Crystal & Space group & System & Functional & net magnetic moment μ [μB/atom] & experiment \\
\hline
Co$_2$GaSn & P4/mmm, tetragonal & at 3 GPa & LDA & 0.35 & - \\
La$_2$CoFeO$_6$ & P4/mmm, tetragonal & - & optB88-vdW & 0.45 & - \\
FeAg & R-3m & -0.8% biaxial strain in the (10-10) plane & PBE & 1.42 & - \\
TaNbRu$_5$Co & Pmm2, orthorhombic & - & PBE & 0.03 & - \\
Fe$_2$NF & P$\bar{4}$m2, tetragonal & at 5 GPa & PBEsol & 0.72 & - \\
La$_2$MnRhAl$_2$ & P2$_1$/m, monoclinic & - & PBE & 0.00 & - \\
MnSeO4F & Pnma & - & r2SCAN & 0.00 & - \\
FeCoNi & Imm2, orthorhombic & - & PBE & 1.61 & Fe0.3333Co0.3333Ni0.3333 (alloy, Fm-3m): saturation moment per atom 1.7 μB (5 K, SQUID magnetometry) \\
Cs$_2$MnSe$_2$ & Ibam, orthorhombic & on the lattice of Cs2MnTe2 & r2SCANh & 1.00 & - \\
Ca$_2$FeMoSb$_4$ & P$\bar{4}$m2, tetragonal & at 6 GPa & revTPSS & 0.32 & - \\
Na$_2$MnGeO$_5$ & P4/nmm, tetragonal & - & r2SCAN & 0.00 & - \\
iron monoboride (FeB) & Cmcm, orthorhombic & - & PBE & 0.68 & FeB (Pnma): saturation moment per atom 0.549 μB (powder, magnetometry) \\